Simulation summary

formula & space group & system & theory & atomic volume [Å3/atom] & measured \\
\hline
trigonal LiInTe2 & P3m1, #156 & - & MACE-MPA-0 (machine-learned potential) & 33.7 & - \\
orthorhombic VWN2 & Pmm2, #25 & - & PBEsol & 9.3 & - \\
cubic NbMnCoAl & F-43m, #216 & -1.5% isotropic strain within the (001) plane & PBEsol & 12.5 & - \\
hexagonal Gd2Zn6Si3 & P-62m, #189 & - & PBE+U & 17.8 & - \\
orthorhombic GeTiO4 & Cmmm, #65 & - & PET-MAD-S 1.6 (machine-learned potential) & 9.9 & - \\
33R-SiC & - & uniaxial strain ε = +3% along [11-20] & MEAM (force field) & 10.5 & unstrained SiC (P3m1): volume 10.33 Å³/atom (diffraction) \\
Ge2Si & P3m1 & - & PBE & 22.5 & - \\
hexagonal WZrSb2Cl2 & P-6m2, #187 & - & rev-vdW-DF2 & 22.7 & - \\
monoclinic Ti2TaNbW4 & P2/m, #10 & uniaxial strain ε = +0.75% along [100] & PET-OMat-S (machine-learned potential) & 16.7 & - \\
B2 RuAl & Pm-3m, #221 & - & LDA & 12.9 & volume 13.39 Å³/atom (diffraction) \\
CaCu5-type SrCu5 & P6/mmm & +4.5% biaxial strain in the (0001) plane & r2SCAN & 16.6 & unstrained SrCu5 (P6/mmm): volume 16.21 Å³/atom (diffraction) \\
monoclinic In4Al2As5Sb & Cm, #8 & - & r2SCAN & 27.5 & - \\
monoclinic AgInCuSn & Pm, #6 & +2.4% isotropic strain within the (001) plane & LDA & 19.1 & - \\
ZrSi2N4 & Cc & - & PBE & 11.0 & - \\
tetragonal PtIrGeSi & P4mm, #99 & - & PBEsol & 14.6 & - \\
orthorhombic ordered Cs0.5K0.5Cl & Cmcm, #63 & - & PET-OMat-S (machine-learned potential) & 37.6 & - \\
rutile NiF2 & - & -0.8% isotropic strain within the (001) plane & PET-OMat-S (machine-learned potential) & 11.4 & unstrained NiF2 (P42/mnm): volume 11.12 Å³/atom (diffraction) \\
BaTmMn2O6 & Pmn21 & - & PBE+U & 12.1 & - \\
cubic Ba2ZrNbO6 & Fm-3m, #225 & - & PBE & 14.5 & - \\
trigonal HfZrTiN3 & P3m1, #156 & -3% isotropic strain within the (0001) plane & PBEsol & 10.5 & - \\
rhombohedral Pb7Si3 & R3m, #160 & - & SevenNet-l3i5 (machine-learned potential) & 35.6 & - \\
tetragonal Pb2HfTiO6 & P4/mmm, #123 & - & PBE+rVV10L & 13.3 & - \\
SnGe5Si2 & R3m & - & GFN1-xTB (tight binding) & 24.6 & - \\
tetragonal LaTaO4 & P-4m2, #115 & - & PET-OMat-S (machine-learned potential) & 12.7 & LaTaO4 (Cmc21): volume 13.61 Å³/atom (diffraction) \\
CdTe & P63mc & - & PET-OMat-S (machine-learned potential) & 36.4 & CdTe (F-43m): volume 34.01 Å³/atom (diffraction) \\
rhombohedral Nb3MoS8 & R3m, #160 & - & PBE+D3(BJ) & 18.0 & - \\
trigonal GaB2As3 & P3m1, #156 & - & LDA & 16.3 & - \\
body-centered cubic Mo & - & at a pressure of 12 GPa & r2SCAN & 15.1 & Mo (Im-3m) at ambient pressure: volume 15.58 Å³/atom (diffraction) \\
ScPdZnAl & F-43m & - & PBE & 16.4 & - \\
hexagonal CsCuI3 & P63/mmc, #194 & - & MACE-MPA-0 (machine-learned potential) & 39.8 & - \\
Cu2MnGaSe4 & I-4 & -0.8% biaxial strain in the (001) plane & PBE & 22.4 & - \\
BaAl4 & I4/mmm & +3% biaxial strain in the (001) plane & LDA & 23.2 & - \\